CuBr [P63/mmc] | r2SCAN meta-GGA | volume per atom 22.3 Å3/atom; vs observed: CuBr (F-43m): volume = 23.03 Å³/atom (diffraction)
Ca₂Zn₃Ge [Pmc2₁] | r2SCAN meta-GGA | volume per atom 20.4 Å3/atom
LiPuSn₂Se₄ [P2/m] | r²SCAN+rVV10 | volume per atom 25.8 Å3/atom
RbBe₄P₃ [P4/mmm] | r2SCAN meta-GGA | volume per atom 16.3 Å3/atom
SrAg₉Zn₂ [I4₁/amd] | r2SCAN meta-GGA | volume per atom 19.0 Å3/atom
Sc₄Ni₂Cu₃ [P3̄m1] | r2SCAN meta-GGA | volume per atom 15.8 Å3/atom
ZrCuAs2 [P4/nmm] | r2SCAN meta-GGA | volume per atom 16.9 Å3/atom
AlSe [C2/m] | r²SCAN+rVV10 | volume per atom 25.2 Å3/atom
Ca₂InBiN [P4/mmm] | r2SCAN meta-GGA | volume per atom 22.8 Å3/atom
C10H15NO2S [P21] | r²SCAN+rVV10 | volume per atom 8.6 Å3/atom
Ag₂MgPdF₆ [C2/m] | r2SCAN meta-GGA | volume per atom 13.2 Å3/atom
Rb2Hg2UI6 [C2/m] | r²SCAN+rVV10 | volume per atom 45.1 Å3/atom
LiRuIn2 [Fm-3m] | r2SCAN meta-GGA | volume per atom 16.9 Å3/atom; vs observed: volume = 16.69 Å³/atom (diffraction)
C₁₁H₁₅N₅O₃S [P2₁] | r²SCAN+rVV10 | volume per atom 8.8 Å3/atom
Ca₂CoRh₂Ir₂B₄ [Fmmm] | r2SCAN meta-GGA | volume per atom 13.1 Å3/atom
1T-MnSe₂ | r²SCAN+rVV10 | volume per atom 20.8 Å3/atom; vs observed: MnSe2 (Pa-3): volume = 22.02 Å³/atom (diffraction)
Zr₃AsTe₃ [P2₁/m] | r²SCAN+rVV10 | volume per atom 25.9 Å3/atom
ZrTi₂V [P4/mmm] | r2SCAN meta-GGA | volume per atom 18.2 Å3/atom
Ba₂Ag₅Sn₃ [Ibam] | r2SCAN meta-GGA | volume per atom 26.3 Å3/atom
Ba₂UMg₂As₄ [C2/m] | r²SCAN+rVV10 | volume per atom 27.5 Å3/atom
Y₈GeSi₃Te₄ [R3̄m] | r²SCAN+rVV10 | volume per atom 27.3 Å3/atom
cobalt blue (CoAl₂O₄) | r²SCAN+U | volume per atom 9.5 Å3/atom
Y2MgIr5B2 [P4/mbm] | r2SCAN meta-GGA | volume per atom 14.6 Å3/atom
Ce₄SiBr₆ [Pbam] | r²SCAN+U | volume per atom 39.5 Å3/atom